{"formula": "Co1 Ga1 Ru1 Ta1", "sg": "F-43m, cubic", "case": "under biaxial strain of -2% in the (111) plane", "xc": "HSE06", "magnetization M [Bohr magnetons per atom]": 0.2}
{"formula": "L10 iron palladium", "sg": "P4/mmm, tetragonal", "case": "up-up-down spin configuration", "xc": "LDA (VWN)", "magnetization M [Bohr magnetons per atom]": 0.5, "expt.": "FePd (alloy, Fm-3m): saturation moment per atom = 1.685 μB (magnetic induction)"}
{"formula": "Ga2 Mn3 Si1", "sg": "Cmmm, orthorhombic", "xc": "PBEsol", "magnetization M [Bohr magnetons per atom]": 1.1}
{"formula": "Br6 Cd1 Cr1 K1", "sg": "P312, trigonal", "case": "+1% biaxial strain in (0001), no Poisson relaxation", "xc": "r2SCAN", "magnetization M [Bohr magnetons per atom]": 0.3}
{"formula": "B2 Co1 Fe1", "sg": "Amm2, orthorhombic", "xc": "r2SCAN", "remark": "doubtful", "magnetization M [Bohr magnetons per atom]": 0.1}
{"formula": "Co12 Pd1 Ru3", "sg": "P-6m2, hexagonal", "xc": "PBEsol", "magnetization M [Bohr magnetons per atom]": 1.1}
{"formula": "Al3 Co1 Rh2", "sg": "P4/mmm, tetragonal", "xc": "PBEsol+SOC", "magnetization M [Bohr magnetons per atom]": 0.0}
{"formula": "Br6 Ti1 Y1", "sg": "Fm-3m, cubic", "xc": "r2SCAN", "magnetization M [Bohr magnetons per atom]": 0.1}
{"formula": "Co3 W1", "sg": "Pm-3n, cubic", "case": "magnetic ordering: ferromagnetic", "xc": "PBEsol", "magnetization M [Bohr magnetons per atom]": 0.7}
{"formula": "Co2 Mo1 Ru1", "sg": "I4/mmm, tetragonal", "case": "keeping the TaRuCo2 lattice", "xc": "r2SCAN", "magnetization M [Bohr magnetons per atom]": 0.8}
{"formula": "MnFe3Pd3Ni", "sg": "Pmm2", "xc": "r2SCAN", "magnetization M [Bohr magnetons per atom]": 1.8}
{"formula": "manganese aluminum", "sg": "Pm-3m, cubic", "xc": "PBEsol+SOC", "magnetization M [Bohr magnetons per atom]": 1.1}
{"formula": "H1 O2 Sr1 V1", "sg": "P4/mmm, tetragonal", "xc": "rSCAN", "magnetization M [Bohr magnetons per atom]": 0.0}
{"formula": "Ba3Sc2Cr2As2O5", "sg": "I4/mmm", "case": "-3% biaxial strain in the (100) plane, other dimensions held", "xc": "PBEsol", "magnetization M [Bohr magnetons per atom]": 0.0}
{"formula": "rhombohedral chromium sesquiselenide", "case": "under biaxial strain of -3% in the (0001) plane", "xc": "r2SCAN", "magnetization M [Bohr magnetons per atom]": 1.2}
{"formula": "Mn1 Ti1 V2", "sg": "Fm-3m, cubic", "case": "keeping the TiV2Mo lattice", "xc": "r2SCAN", "remark": "doubtful", "magnetization M [Bohr magnetons per atom]": 0.8}
{"formula": "Au1 Ni1", "sg": "Pm-3m, cubic", "case": "keeping the PdAu lattice", "xc": "LDA", "remark": "doubtful", "magnetization M [Bohr magnetons per atom]": 0.2}
{"formula": "Ce1 Ir1 Sn3", "sg": "I4mm, tetragonal", "xc": "PBEsol", "magnetization M [Bohr magnetons per atom]": 0.2}
{"formula": "TaMoCo", "sg": "P3m1", "xc": "PBEsol", "magnetization M [Bohr magnetons per atom]": 0.2}
{"formula": "InMnAu2", "sg": "Fm-3m", "case": "on the lattice of MgMnAu2", "xc": "WC", "magnetization M [Bohr magnetons per atom]": 0.9}
{"formula": "Co1 Cr1 Cu2 O4", "sg": "P-3m1, trigonal", "case": "all spins aligned parallel", "xc": "AK13", "magnetization M [Bohr magnetons per atom]": 0.4}
{"formula": "Al5 Co1 Pt4", "sg": "P4/mmm, tetragonal", "case": "[001]–[100] shear strain: +1.5%", "xc": "v2-sregTM", "magnetization M [Bohr magnetons per atom]": 0.1}
{"formula": "Ba2 Cu1 Ir1 O6", "sg": "I4/m, tetragonal", "case": "under biaxial strain of +2% in the (100) plane", "xc": "PBEsol", "remark": "doubtful: a missing or small moment may come from starting with too little spin, or none", "magnetization M [Bohr magnetons per atom]": 0.0}
{"formula": "Bi1 Mn1 O4", "sg": "I41/amd, tetragonal", "case": "↑↑↓↓ spin order", "xc": "HSE06", "magnetization M [Bohr magnetons per atom]": 0.0}